Calculated properties

Q: What does DFT (PBE) give for alpha-Cs$_3$Sb$_2$Cl$_9$ (#150) (-2.25% biaxial strain in the (11-20) plane)?
A: The lattice constant a is 7.740 Å, the c-axis lattice parameter is 9.275 Å, the theoretical density is 3.240 g/cm^3, the avg. NN distance r$_{NN}$ is 2.842 Å, the smallest first-neighbour distance of cesium is 3.698 Å and the maximum distance from Cs to its first-shell neighbors is 4.319 Å.
When unstrained Cs3Sb2Cl9 (P321) is measured, a = 7.633, c = 9.345 Å (diffraction).

Q: What does r2SCAN meta-GGA give for the indium gallium aluminum phosphide In$_3$GaAlP$_5$ (#44) (+1.8% shear strain between [100] and [010])?
A: The directionally averaged hole effective mass (harmonic mean) is 0.238 m₀, the ΔE vs. the undeformed cell is 0.660 meV per atom and the shearing stress is 0.498 GPa.

Task: estimate the HSE06+D3(BJ) result for a two-dimensional structure of AsSbSTe$_2$ (+1.6% biaxial strain in its plane).
Answer: calculated band gap 1.19 eV

Task: estimate the DFT (PBEsol) result for NbW$_2$CN$_2$ (#187).
Answer: elastic tensor component C$_{33}$ 859.9 GPa, elastic tensor component C$_{44}$ 229.8 GPa, Voigt-Reuss-Hill Poisson ratio ν$_{VRH}$ 0.233, longitudinal sound speed in the polycrystalline material 7.337 km s⁻¹, isotropic aggregate V$_S$ 4.330 km s⁻¹ and Debye temperature (elastic) 656.1 K